Calculated properties

We ran HSE06 on Y20Hf9N32 (space group R32) and found that its theoretical band gap is 1.55 eV. When cubic Ca2Si is calculated with DD-RSH-CAM, the theoretical band gap is 1.10 eV. In experiments on Ca2Si (Pnma), the band gap is 0.9 eV (298 K, from conductivity slope or optical absorption edge, not stated which). When Bi3Zr2Te4 (space group P-3) is calculated with r²SCAN+rVV10, the theoretical band gap is 0.00 eV. We ran r²SCAN+rVV10 on ordered Li2Hg0.5Cd0.5SnS4 (space group P1) and found that its theoretical band gap is 2.29 eV. We ran HSE06 on MgRu3Os3Al2Si7 (space group P-1) and found that its theoretical band gap is 0.68 eV. We ran HSE06 on Tl2MgO4 (space group Fd-3m) and found that its theoretical band gap is 1.70 eV. We ran HSE06 on K2Ba5F12 (space group R-3m) and found that its theoretical band gap is 7.68 eV. When TlBr (space group Cmcm) is calculated with HSE06, the theoretical band gap is 2.69 eV. As measured, TlBr (cubic, Pm-3m) has a band gap of 2.68 eV (298 K). When Sr2MgSbO5F (space group Pc) is calculated with r²SCAN, the theoretical band gap is 3.34 eV. We ran r²SCAN on TiO (space group P-62m) and found that its theoretical band gap is 0.00 eV. When Sr3PbSe3S (space group Pm-3m) is calculated with DD-RSH-CAM with spin-orbit coupling, the theoretical band gap is 0.78 eV. We ran HSE06 on MoTeSe (space group P21/c) and found that its theoretical band gap is 0.00 eV. We ran r²SCAN on Ta4Rh9Pt7 (space group Pmm2) and found that its theoretical band gap is 0.00 eV. We ran HSE06 on SrCa2ONF (space group Pnma) and found that its theoretical band gap is 3.34 eV. When CdAl2SiP4 (space group Pc) is calculated with r²SCAN, the theoretical band gap is 1.75 eV. We ran HSE06 on LiMgScTe3 (space group P-31m) and found that its theoretical band gap is 1.41 eV. When Ge3SiO8 (space group Cmmm) is calculated with DD-r²SCANH with spin-orbit coupling, the theoretical band gap is 5.84 eV. When tetragonal TlF (space group P4/nmm) is calculated with HSE06, the theoretical band gap is 3.11 eV. We ran HSE06 on MgAl3B3O10 (space group P-1) and found that its theoretical band gap is 8.40 eV. We ran r²SCAN on HgZn17PdTe18 (space group Pmn21) and found that its theoretical band gap is 0.95 eV. We ran HSE06 on Zn2I3F (space group Cmc21) and found that its theoretical band gap is 4.55 eV. When CsAl6O2N5 (space group I-42m) is calculated with HSE06, the theoretical band gap is 3.25 eV. We ran HSE06 on PtSnTe (space group Pca21) and found that its theoretical band gap is 0.18 eV. We ran G0W0 with spin-orbit coupling on CdZn4S5 (space group P3m1) and found that its theoretical band gap is 2.83 eV. When CdZn4S5 (alloy, F-43m) is measured, the band gap is 3.25 eV (film, 190 nm, optical absorption). We ran HSE06 on LiCuCdSiSe2S2 (space group C2) and found that its theoretical band gap is 2.76 eV. When Sr4MgSiTe2Se (space group P63/mmc) is calculated with G0W0 with spin-orbit coupling, the theoretical band gap is 1.42 eV. When CaSnS2 (space group P21/m) is calculated with HSE06+D3, the theoretical band gap is 2.27 eV. We ran r²SCAN+rVV10 on ordered In0.5Al0.5Te (space group P63mc) and found that its theoretical band gap is 0.97 eV. When BiGeTe3 (space group C2/m) is calculated with HSE06 with spin-orbit coupling, the theoretical band gap is 0.25 eV. We ran HSE06 on kesterite Cu2ZnSiTe4 and found that its theoretical band gap is 1.42 eV. Measurements on Cu2ZnSiTe4 (stannite, I-42m) find a band gap of 1.47 eV (300 K, direct). We ran HSE06 on ordered Ba2Zr0.75Ti0.25SeS3 (space group Cmmm) and found that its theoretical band gap is 1.03 eV. When ordered NaIn0.5Ga0.5Se2 (space group P2/m) is calculated with HSE06, the theoretical band gap is 1.70 eV.